Simulation summary

GdInO₃ (gadolinium indate) (#167)
functional: PBEsol+SOC
largest atomic spin magnetic moment: 6.740 μ_B
magnitude of the largest atomic orbital magnetic moment: 0.017 μ_B

RbCrSe2 (R3m)
functional: GGA-PBEsol
largest atomic spin magnetic moment: 2.984 μ_B

FeAsO₄ (ferric arsenate) (#109)
functional: BLYP+U
largest atomic spin magnetic moment: 4.432 μ_B
lab value: FeAsO4 (P21/c): ordered moment 4.01 μB (for Fe, 4.2 K, time-of-flight neutron powder diffraction)

MnCN₂ (manganese carbodiimide) (#187)
functional: PBEsol+SOC
largest atomic spin magnetic moment: 4.281 μ_B
magnitude of the largest atomic orbital magnetic moment: 0.001 μ_B

MgRhF6 (R-3)
functional: r2SCAN+SOC
largest atomic spin magnetic moment: 0.688 μ_B
magnitude of the largest atomic orbital magnetic moment: 0.017 μ_B

MnVSe₄ (#10)
functional: HISS
largest atomic spin magnetic moment: 3.855 μ_B

PrSF (#129)
functional: mBEEF
largest atomic spin magnetic moment: 1.920 μ_B

NdHI₂ (#194), strained +2.25% in shear between [112̄0] and [0001]
functional: MS-PBEl
remark: doubtful: the cells may be in different spin or electronic states, so their differences needn't come from the stated change
largest atomic spin magnetic moment: 2.675 μ_B

AgMnInTe₃ (#1), biaxial ε_∥ = +1.5%, (100) plane
functional: HSE06 hybrid DFT
largest atomic spin magnetic moment: 4.468 μ_B

Cd₂MnI₅Cl (#8), -1.5% uniaxial deformation along [100]
functional: MVS
largest atomic spin magnetic moment: 4.509 μ_B

MnInGaTe₄ (#82), with the lattice vectors of MgInGaTe₄
functional: PBEsol+SOC
largest atomic spin magnetic moment: 4.137 μ_B
magnitude of the largest atomic orbital magnetic moment: 0.038 μ_B

Hf₈Co₂MgAg (#139)
functional: r2SCAN meta-GGA
remark: doubtful: two programs disagree under PBEsol
largest atomic spin magnetic moment: 1.399 μ_B

Ca2MnN2 (C2/m)
functional: GGA-PBEsol
largest atomic spin magnetic moment: 1.470 μ_B

Na₂InRhCl₆ (#146)
functional: r2SCAN meta-GGA
largest atomic spin magnetic moment: 1.683 μ_B

CuSnO₃ (copper stannate) (#51)
functional: MS0
largest atomic spin magnetic moment: 0.730 μ_B

MnZrF₆ (manganese hexafluorozirconate) (#225), with the lattice vectors of MnTiF₆
functional: r2SCAN meta-GGA
largest atomic spin magnetic moment: 4.319 μ_B

MgVO₃ (#63), -3% uniaxial deformation along [001]
functional: HSE06 hybrid DFT
largest atomic spin magnetic moment: 0.782 μ_B
strain energy per atom: 8.660 meV/atom
axial stress under uniaxial loading (tensile positive): -6.704 GPa

NiSiO₃ (nickel metasilicate) (#148), -2.25% uniaxial deformation along [0001]
functional: PBEsol+U
largest atomic spin magnetic moment: 1.790 μ_B

Cs₃CuF₆ (#2), 6 GPa
functional: HISS
largest atomic spin magnetic moment: 1.355 μ_B

VGeO₄ (#82)
functional: MS-PBEl
largest atomic spin magnetic moment: 0.950 μ_B

MnAlF₅ (#71)
functional: DFT-LDA
largest atomic spin magnetic moment: 4.557 μ_B
lab value: MnAlF5 (phase not stated): ordered moment 4.05 μB (for Mn, 1.2 K)

hexagonal gadolinium oxysulfide
functional: PBEsol+SOC
largest atomic spin magnetic moment: 6.736 μ_B
magnitude of the largest atomic orbital magnetic moment: 0.018 μ_B
lab value: ordered moment 6.78 μB (powder, for Gd, 1.8 K, magnetisation plateau above 12 T)

alpha-AuO₂F₆, 1 GPa
functional: BEEF-vdW
largest atomic spin magnetic moment: 0.463 μ_B

BaMoPO₆ (#149)
functional: PBEsol+U+SOC
remark: not the ground state
largest atomic spin magnetic moment: 0.908 μ_B
magnitude of the largest atomic orbital magnetic moment: 0.006 μ_B